DFT (PBEsol) run on NbTi3Si3Ge in Pm finished: V/N = 15 Å3/atom
DFT (PBEsol) run on BaSrZr2O6 in Fm-3m finished: V/N = 14 Å3/atom
DFT (PBE) run on HfZrTi2N4 in Cccm finished: V/N = 11 Å3/atom
DFT-LDA run on SI in Aea2 (remark: doubtful: it relaxed to a cell whose proportions differ from the given one's by over 8%) finished: V/N = 28 Å3/atom
DFT (PBE) run on HfWO5 in I4mm finished: V/N = 20 Å3/atom
DFT (PBE) run on wurtzite boron arsenide finished: V/N = 14 Å3/atom [measured: BAs (F-43m): volume = 13.63 Å³/atom (diffraction)]
LAK run on ordered Sn0.0625Si0.4375Ge0.5 in P-4m2, at 6 GPa finished: V/N = 22 Å3/atom
SevenNet-0 (machine-learned potential) run on corundum vanadium sesquioxide, +1.5% biaxial strain in the (0001) plane (remark: doubtful: it relaxed to a cell whose proportions differ from the given one's by over 8%) finished: V/N = 11 Å3/atom [measured: unstrained V2O3 (R-3c): volume = 9.91 Å³/atom (diffraction)]
PBE+D3(BJ) run on Hf2P3I3 in Pm finished: V/N = 29 Å3/atom
PET-OMAD-S+D3(BJ) (machine-learned potential) run on Mg5SSe2Te2 in Imm2 finished: V/N = 27 Å3/atom
optB88-vdW run on C54 TiSi2 in Fddd, -1.5% uniaxial strain along [100] finished: V/N = 14 Å3/atom [measured: unstrained TiSi2 (Fddd): volume = 14.14 Å³/atom (diffraction)]
DFT (PBEsol) run on Ti2CO2 in I-4m2, at 3 GPa finished: V/N = 12 Å3/atom
vdW-DF-cx run on LaIrSi3 in I4mm, -2.25% biaxial strain in the (110) plane finished: V/N = 18 Å3/atom [measured: unstrained LaIrSi3 (I4mm): volume = 17.99 Å³/atom (diffraction)]
DFT (PBEsol) run on B1 titanium carbide finished: V/N = 10 Å3/atom [measured: volume = 10.13 Å³/atom (diffraction)]
DFT (PBE) run on Hg2Ge in Fm-3m finished: V/N = 26 Å3/atom
DFT (PBEsol) run on ZrGeSi4N8 in F-43m finished: V/N = 9 Å3/atom